DFT (r2SCAN) run on Na2HgSn (F-43m, no. 216) finished: volume = 23.8 Å³ per atom
SevenNet-l3i5 (machine-learned potential) run on HfSnO4 (P2_1/m, no. 11) finished: volume = 12.0 Å³ per atom
SevenNet-l3i5 (machine-learned potential) run on GaAlP2 (R3m, no. 160) finished: volume = 20.8 Å³ per atom
PET-OMAD-S (machine-learned potential) run on Mg2CdZnS4 (P4mm, no. 99), at a pressure of 3 GPa finished: volume = 17.1 Å³ per atom
revPBE+D3(BJ) run on chalcopyrite CuGaS2 (I-42d), started as I-42d finished: volume = 18.2 Å³ per atom [measured: volume = 18.75 Å³/atom (diffraction)]
DFT (LDA) run on WMoO6 (Cmcm) finished: volume = 13.6 Å³ per atom
DFT (PBEsol) run on cubic perovskite SrSnO3, at a pressure of 4 GPa finished: volume = 13.1 Å³ per atom [measured: SrSnO3 (Pnma) at ambient pressure: volume = 13.07 Å³/atom (diffraction)]
DFT (PBE) run on In2TeS (R-3m, no. 166), at a pressure of 1.5 GPa finished: volume = 26.2 Å³ per atom
PBE+U run on Ag2MnV3O10 (Pm, no. 6) finished: volume = 13.7 Å³ per atom
rev-vdW-DF2 run on PtSbF (P3m1), at 2 GPa finished: volume = 17.9 Å³ per atom
PBEsol+D3(BJ) run on Ca2SrP2O8 (R-3m, no. 166) finished: volume = 11.3 Å³ per atom
DFT (PBE) run on GeSi3C (R3m, no. 160), +1.2% (0001) biaxial strain finished: volume = 17.3 Å³ per atom
optB88-vdW run on WMoS4 (P-6m2, no. 187), +1.2% uniaxial deformation along [0001] finished: volume = 18.7 Å³ per atom
DFT (PBEsol) run on Hf2NbTi5Si8 (Pmm2, no. 25) finished: volume = 15.3 Å³ per atom
PET-OMat-S (machine-learned potential) run on Rb3ZnCl5 (I4/mcm, no. 140) finished: volume = 32.5 Å³ per atom
SevenNet-0 (machine-learned potential) run on Hf2ZrTiS8 (I-42m, no. 121) finished: volume = 20.1 Å³ per atom
DFT (PBEsol) run on CrTiSiN (R3m), -2% biaxial strain in the (0001) plane finished: volume = 11.1 Å³ per atom
PET-OMAD-S (machine-learned potential) run on NaLi5P2 (P3m1, no. 156), +1% (0001) biaxial strain finished: volume = 16.1 Å³ per atom
PET-OMAD-S (machine-learned potential) run on Li2InSn (Fm-3m, no. 225), at a pressure of 8 GPa finished: volume = 16.3 Å³ per atom
PW91 run on SnGe (F-43m, no. 216) finished: volume = 30.0 Å³ per atom
PET-OMat-S (machine-learned potential) run on ScRh3Co3P4 (Pm, no. 6) finished: volume = 12.8 Å³ per atom
DFT (r2SCAN) run on Pb3SnTi2O9 (Pmm2, no. 25) finished: volume = 13.1 Å³ per atom
DFT (r2SCAN) run on ZrSiSe4 (P-4m2), at 0.5 GPa finished: volume = 23.2 Å³ per atom
DFT (PBEsol) run on Mg2ZnO3 (C2/m, no. 12), C2/m chemical order, 44% hetero-pairs finished: volume = 9.5 Å³ per atom
WC run on HgGeO3 (R32, no. 155), -1% (0001) biaxial strain finished: volume = 11.7 Å³ per atom
LAK run on Pb2SnGe (P-4m2, no. 115), -2% uniaxial deformation along [110] finished: volume = 38.2 Å³ per atom
PET-MAD-S 1.6 (machine-learned potential) run on TlSe-type TlInTe2 (I4/mcm) finished: volume = 34.1 Å³ per atom [measured: volume = 32.28 Å³/atom (diffraction)]
DFT (PBE) run on TiTaCo6 (P4/mmm, no. 123) finished: volume = 12.0 Å³ per atom
DFT (PBEsol) run on TaHf5 (P-62m, no. 189) finished: volume = 20.9 Å³ per atom
DFT (PBEsol) run on B2AsP (R3m, no. 160) finished: volume = 12.6 Å³ per atom
DFT (PBEsol) run on D022 HfAl3 finished: volume = 16.9 Å³ per atom
DFT (LDA) run on greenockite (CdS), +2% (0001) biaxial strain finished: volume = 24.1 Å³ per atom [measured: unstrained CdS (P63mc): volume = 25.12 Å³/atom (diffraction)]